r2SCAN predicts that monoclinic Sc3Hf3N5 (Cm) has an average volume per atom of 13 A^3/atom.
PBEsol gives the (100) surface of V5Se4 (I4/m) an electron work function of 4.2 eV.
r2SCAN gives trigonal MnCo3Ge2 (P-3m1) a magnetization M of 1.0 μB per atom.
r2SCAN gives orthorhombic ordered Ba0.5Sr0.5PbO3 (Pmc2_1) a density of 7.97 g/cc, an energy above the convex hull of competing phases of 9 meV/atom and a cohesive energy of the solid of 4.57 eV atom⁻¹.
r2SCAN predicts that hexagonal TiCrC2 (P6_3/mmc) has a density of 5.65 g/cc, an energy above the convex hull of competing phases of 60 meV/atom, a cohesive energy of the solid of 6.28 eV atom⁻¹ and a N(EF) of 0.08 per eV per atom.
r2SCAN gives a (112)-oriented orthorhombic Ga16Al16BiAs31 surface (Fmm2) a specific surface energy of 0.8 J/m².
DD-RSH-CAM with spin-orbit coupling predicts that Sc6WO12 (R-3) has a calculated DD-RSH-CAM minimum direct gap minus fundamental gap of 0.07 eV.
r2SCAN+rVV10 predicts that a (310)-oriented tetragonal Pb5Bi3 surface (I4/mcm) has an electron work function of 3.9 eV.
r2SCAN gives tetragonal Mn3Co4Sn (I4/mmm) a calculated electronic band gap of 0.0 eV.
r2SCAN+rVV10 predicts that orthorhombic Sr2Si has a Wulff shape elongation of 1.03, a flatness of the equilibrium crystal habit of 1.06, a Wulff area ratio A_{hkl}/A_total for the dominant form of 19 %, a weighted surface energy γ̄ (Wulff shape) of 0.759 J/m², a formation energy E_f of 5 nm NPs of -0.283 eV atom⁻¹ and a sphericity (Wulff construction) of 0.95.
GW (G₀W₀@r2SCAN) gives Bi2Ga4O9 (Pbam) (start: r²SCAN) a calculated electronic band gap of 4.8 eV. Experimentally, Bi2Ga4O9 (Pbam) has a band gap of 2.75 eV (powder).
r2SCAN gives a (110)-oriented orthorhombic PrSi surface (Pnma) an electron work function of 3.0 eV.
r2SCAN gives the (010) surface of LaCu (Cmcm) an electron work function of 2.6 eV.
r2SCAN gives tetragonal Cr11Ru4 (P4_2/mnm) a formation enthalpy of 0.3 eV atom⁻¹.
r2SCAN+U predicts that tetragonal MgTi2O4 (I4_1/a) has a formation enthalpy of -3.1 eV atom⁻¹.
the study of adsorption in HSE06+D4 (starting from r2SCAN's structures) predicts that a (10-10)-oriented trigonal Hf5ZrN6 surface (P3m1) has a ΔE_N* (HSE06+D4) of -1.06 eV.